Computed values

| crystal | space group | method | volume [Å³ per atom] | experimental value |
|---|---|---|---|---|
| HgI | P63mc | rev-vdW-DF2 | 39.2 | HgI (I4/mmm): volume = 35.39 Å³/atom (diffraction) |